formula; space group; measured; theory; bulk modulus [GPa]
WN; Pm-3m; WN (P-6m2): bulk modulus 342 GPa (powder, hydrostatic volume compression); r2SCAN; 371
TiAl3; I4/mmm; TiAl3 (tI8, I4/mmm): bulk modulus 105.6 GPa (polycrystal, average of single-crystal constants); r2SCAN; 115